When La4SbBi3 (Pm-3m) is calculated with PBE, the volume is 36.3 Å³ per atom.
When Bi$_3$SbSeTe$_5$ (Cm) ((100) in-plane biaxial strain of +1%) is calculated with GFN1-xTB (tight binding), the volume is 29.7 Å³ per atom.
When CuNaO$_{12}$V$_6$ (P2) is calculated with PBE+U, the volume is 13.2 Å³ per atom.
We ran PBE on AsGa$_8$Sb$_7$ (F$\bar{4}$3m) and found that its volume is 29.2 Å³ per atom.
When Cd$_2$SSe (R$\bar{3}$m) is calculated with MACE-MPA-0 (machine-learned potential), the volume is 22.3 Å³ per atom.
When hcp Re (P6$_3$/mmc) is calculated with AM05, the volume is 14.5 Å³ per atom. Measurements on it find a volume of 14.71 Å³/atom (diffraction).
When Ba$_2$Br$_3$Cl$_3$Cs$_2$ (P$\bar{4}$m2) is calculated with PBE, the volume is 46.8 Å³ per atom.
When MgSb$_4$Si$_2$Zn (I$\bar{4}$) is calculated with PBEsol, the volume is 28.6 Å³ per atom.
When Li3TaNb2O9 (Cm) is calculated with MACE-MPA-0+D3(BJ) (machine-learned potential), the volume is 12.7 Å³ per atom.
When O$_6$Pb$_2$TiZr (Fm$\bar{3}$m) is calculated with PBE, the volume is 13.5 Å³ per atom.
We ran PBE on Au$_4$GeP$_4$Pb (Amm2) and found that its volume is 21.0 Å³ per atom.
We ran PBEsol on HfP$_2$Sr (R$\bar{3}$m) (under an applied pressure of 1.5 GPa) and found that its volume is 21.5 Å³ per atom.